First-principles data

α-Y2Si2O7 in P-1 (at 300 K) was studied in r2SCAN meta-GGA, where its a-axis phonon thermal conductivity κph equals 2.2 W/(m K), its κL,b equals 2.4 W/(m K) and its lattice thermal conductivity along the c axis equals 1.7 W/(m K). In experiments on Y2Si2O7 (C2/m), the thermal conductivity is 6.3 W/(m K) (polycrystal, 295 K, steady-state thermoreflectance).

Within r2SCAN meta-GGA, cubic MgSi23 in Pm-3n (absolute temperature 300 K) is found to have a lattice contribution to the thermal conductivity of 8.6 W/(m K), a κ_lat without phonon-isotope scattering of 8.8 W/(m K), a κ_lat (grain size 100 nm) of 4.7 W/(m K), a thermal diffusivity of the lattice of 5.6 mm²/s, an isochoric heat capacity Cv of 1.54 MJ/(m³ K) and a heat-capacity-weighted anharmonic linewidth (% of frequency) of 1.4.

tetragonal MnZrSnO6 in P42nm (absolute temperature 300 K) was studied in r2SCAN+U, where its a-axis phonon thermal conductivity κph equals 15 W/(m K), its κL,b equals 15 W/(m K) and its lattice thermal conductivity along the c axis equals 16 W/(m K).

orthorhombic CsHoCoSe3 in Cmcm (absolute temperature 600 K) was studied in r2SCAN+rVV10, where its a-axis phonon thermal conductivity κph equals 1.3 W/(m K), its κL,b equals 0.38 W/(m K) and its lattice thermal conductivity along the c axis equals 0.70 W/(m K).